formula  symmetry  system  theory  remark  calculated direct gap E<sub>g</sub>,dir [eV]  expt.
orthorhombic MgZn<sub>2</sub>O<sub>3</sub> (magnesium zinc oxide)  Imm2  (010) face, 9.7 Å thick film  DFT-PBE  -  1.865  MgZn2O3 (alloy, P63mc): band gap 3.99 eV (film, optical transmission)
tetragonal ThCl<sub>4</sub> (thorium chloride)  I4<sub>1</sub>/amd  (110) face, 17.9 Å thick film  HSE03  -  5.038  -
fluorite SrF<sub>2</sub>  Fm-3m  (110) face, 10.0 Å thick film  HSE06@PBE  -  7.479  -
InAs  -  (110) film, about 9 Å thick, with Sb for the outermost As  DFT-PBEsol  -  0.626  -
argutite (GeO<sub>2</sub>)  -  (101) face, 9.7 Å thick film  HSE06@PBE  -  3.414  bulk GeO2 (rutile, P42/mnm): band gap 4.68 eV (10 K, optical absorption)
stishovite (SiO2)  P42/mnm  (100) surface, 10.5 Å film  HSE06@PBE  -  6.548  bulk SiO2 (P42/mnm): optical gap 8.75 eV (single crystal, 290 K, optical absorption threshold)
rhombohedral ZnSiN<sub>2</sub>  R3m  (11-20) face, 6.2 Å thick film  PBE0@PBE  -  3.467  -
GaInAlN3  C2/m  (100) surface, 15.0 Å film  DFT-PBEsol  doubtful: the gap is so narrow that the bands may be crossed or inverted  0.130  -
monoclinic AlGaO<sub>3</sub>  -  (100) face, 17.7 Å thick film  PBE+D3(BJ)  -  3.025  AlGaO3 (alloy, R-3c): band gap 6.45 eV (film, XPS energy-loss onset)
MgBi2O6  P42/mnm  (100) surface, 4.9 Å film  DFT (LDA)  -  0.802  MgBi2O6 (P42/mnm): optical gap 1.8 eV (at an unstated temperature, on a degenerate n-type polycrystal)
zincospiroffite (Zn<sub>2</sub>Te<sub>3</sub>O<sub>8</sub>)  -  (001) face, 17.3 Å thick film  HSE06@PBE  -  4.823  -
trigonal LaYO<sub>3</sub> (lanthanum yttrium oxide)  P-3m1  (11-20) face, 7.6 Å thick film  DFT-PBEsol  -  2.827  -
monoclinic BiAsN<sub>2</sub>F<sub>2</sub>  C2/c  two-dimensional crystal, N = 2 layers  HSE06@PBE  -  3.285  -
InGaSSe  R3m  -  LDA (VWN)  -  0.412  -
3R-MoSSe  R3m  two-dimensional crystal, N = 4 layers  hybrid DFT (HSE06)  doubtful: the step to a band edge, which was taken from another method's bands, may not hold here  0.504  -
GeSiO4  P21/c  (001) surface, 9.4 Å film  RPBE  -  2.718  -
monoclinic ordered Sn<sub>0.5</sub>Ge<sub>0.5</sub>O<sub>2</sub>  P2<sub>1</sub>/c  (010) face, 7.5 Å thick film  DFT-PBE  -  1.104  -
orthorhombic Sb<sub>2</sub>S<sub>3</sub>  Pnma  two-dimensional crystal, N = 2 layers  HSE06@PBE  -  1.977  bulk Sb2S3 (Pnma): smallest direct gap 1.72 eV (single crystal, direct, optical absorption)
monoclinic LiBiCl<sub>4</sub> (lithium bismuth chloride)  C2/m  -  PBE+D3(BJ)  -  3.059  -
CsRbH2  R-3m  (11-20) surface, 10.7 Å film  hybrid DFT (HSE06)  -  2.836  -
monoclinic SrSO<sub>3</sub>  P2<sub>1</sub>/m  (010) face, 15.7 Å thick film  HSE06@PBE  -  5.489  -
TlSe-type InTlSe<sub>2</sub>  -  (101) face, 7.8 Å thick film  HSE06@PBE  -  2.191  InTlSe2 (TlSe type, I4/mcm): smallest direct gap 1.36 eV (single crystal, forbidden direct transition, extrapolated to zero pressure, optical absorption)
RbYS2  R-3m  (11-20) surface, 4.1 Å film  HSE06@PBE  -  4.021  -
epsilon-In<sub>2</sub>S<sub>3</sub>  -  (0001) face, 5.9 Å thick film  DFT-PBE  -  1.429  bulk In2S3 (β, I41/amd): smallest direct gap 2.03 eV (300 K, optical)